Ge₂SiC₃ (#156) by PBEsol -> electron effective mass m* 0.34 m0
In9Ga3Se6TeS5 (P31m), -3% biaxial strain in the (0001) plane, other dimensions held by PBE+D3(BJ) -> electron effective mass m* 0.13 m0
NaLiTa₂O₆ (#146) by PBEsol -> electron effective mass m* 0.87 m0
In2Sc5AlN8 (P3m1), on the lattice of In2Ga5AlN8 by PW91 -> electron effective mass m* 0.41 m0
Ga₅AlN₆ (#8), -2.4% isotropic strain within the (001) plane by PBE -> electron effective mass m* 0.20 m0
BST50 (#38), +0.5% isotropic strain within the (010) plane by rev-vdW-DF2 -> electron effective mass m* 0.64 m0
alpha-gallium oxide (#167), uniaxial [0001] strain of +2%, laterally clamped by GLLB-SC -> electron effective mass m* 0.27 m0; vs lab value: Ga2O3 (alpha (corundum, rhombohedral), R-3c): electron mass = 0.297 m_e (film, in the basal plane, infrared ellipsometry)
InAlO₃ (#161) by PBEsol -> electron effective mass m* 0.28 m0